First-principles data

Crystal  Space group  System  Method  Remark  Result  experimental value
Pd2Ga  Pnma  -  PBE0  -  formation energy from the elements -0.8 eV/atom  formation enthalpy = -193 kJ/mol, or -0.667 eV per atom (give or take 0.021, by high-temperature direct synthesis calorimetry)
paraelectric SbSI  Pnma  -  LDA  -  aggregate shear modulus 14.5 GPa; aggregate Young's modulus 36.6 GPa; orientation-averaged Poisson's ratio 0.265; single-crystal elastic constant C11 40.6 GPa; single-crystal elastic constant C12 16.2 GPa; single-crystal elastic constant C13 10.8 GPa  -
Zr₂SnC MAX phase  -  -  r²SCAN  -  single-crystal elastic constant C33 247 GPa; single-crystal elastic constant C44 95.4 GPa; single-crystal elastic constant C66 85.9 GPa  -
zircon-type YVO₄  -  -  r2SCAN0  the highest polar mode's  ωTO(Γ) 846 cm⁻¹  -
monoclinic CuMnO₂  -  -  r2SCAN0  -  a 5.599 Å; lattice constant b 2.867 Å; c lattice constant 5.856 Å; β angle 104.21 deg  a = 5.592, b = 2.883, c = 5.892 Å (on the paper's own axes)
rock-salt RbI  Fm-3m  on the r2SCAN+rVV10 structure  CAM-B3LYP  -  calculated electronic band gap 7.6 eV  band gap = 6.0 eV (rocksalt, 80 K, direct, Γ15(3/2)-Γ1 interband threshold, optical absorption)
Nd2Te3  Pnma  -  AM05  -  a 12.221 Å; lattice constant b 4.374 Å; c lattice constant 11.771 Å  a = 12.186, b = 4.387, c = 11.869 Å (153 K, diffraction, on the paper's own axes)
orthorhombic Cu₂ZnSiS₄  -  -  SCAN  -  formation energy from the elements -0.7 eV/atom  -
spinel CdCr₂Se₄  -  -  GGA-PBE  of the electrons alone, at long wavelengths  optical refractive index 3.55; refractive index anisotropy (Δn) 0.000  refractive index = 3.02 (spinel, 298 K)
CdCl2-type CoCl2  R-3m  -  r2SCAN+D3  D3 may have made this false  a 3.529 Å; c lattice constant 17.187 Å  a = 3.54 Å (CdCl2 type)
EuVO4  I41/amd  -  BEEF-vdW  -  spin moment at the Eu site 6.15 μB  -
orthorhombic Na₂ZnSn₂S₆  Fdd2, No. 43  structure relaxed with r2SCAN+rVV10  DD-r2SCANH with spin-orbit coupling  -  calculated direct band gap 3.56 eV  band gap = 2.71 eV (orthorhombic)
eta-TiNi3  P63/mmc  -  r2SCAN+D4  -  single-crystal elastic constant C33 410 GPa; single-crystal elastic constant C44 94.6 GPa; single-crystal elastic constant C66 114 GPa  -
orthorhombic perovskite NdScO₃  -  -  MS2  -  formation energy from the elements -3.6 eV/atom  -
layered perovskite Sr₂RuO₄  -  -  AM05  -  single-crystal elastic constant C33 246 GPa; single-crystal elastic constant C44 64.1 GPa; single-crystal elastic constant C66 58.8 GPa  C33 = 257.2 GPa (tetragonal layered perovskite, single crystal, 4 K, resonant ultrasound spectroscopy), C44 = 65.7 GPa (300 K, resonant ultrasound spectroscopy), C66 = 65.5 GPa (tetragonal layered perovskite, single crystal, 4 K, resonant ultrasound spectroscopy)
calcite CaCO3  R-3c  -  rev-vdW-DF2  -  mean atomic volume 12 Å³/atom  volume = 12.14 Å³/atom (diffraction)
HgCr2S4  Fd-3m  -  GGA-PBEsol  without LO-TO splitting  top zone-centre optical mode 377 cm⁻¹  -
forsterite (Mg2SiO4)  Pnma  -  GGA-PBEsol  -  formation energy from the elements -2.9 eV/atom  formation enthalpy = -2173 kJ/mol (forsterite, 298.15 K)
columbite CaNb₂O₆  -  -  SCAN  -  calculated electronic band gap 4.2 eV  -
orthorhombic perovskite NaOsO₃  -  -  PBE0  -  formation energy from the elements -1.3 eV/atom  -
tetragonal BaCuSeF  P4/nmm, No. 129  -  r²SCAN  -  mean atomic volume 20 Å³/atom  -
rock-salt CaSe  -  -  r2SCANh  -  maximum phonon frequency at Γ with the non-analytical term correction 267 cm⁻¹; longitudinal-optical (LO) phonon frequency at the Brillouin zone center 267 cm⁻¹  zone-centre LO phonon = 220 cm⁻¹
cubic Ni₃S₄  Fd3̄m, No. 227  -  PET-OMat (a learned potential that was trained on PBE), at its own relaxed structure and not DFT's  -  mean atomic volume 15 Å³/atom  volume = 15.10 Å³/atom (diffraction)
monoclinic Ga₂O₃  -  -  HSE  -  mean atomic volume 11 Å³/atom  volume = 10.44 Å³/atom (273 K, diffraction)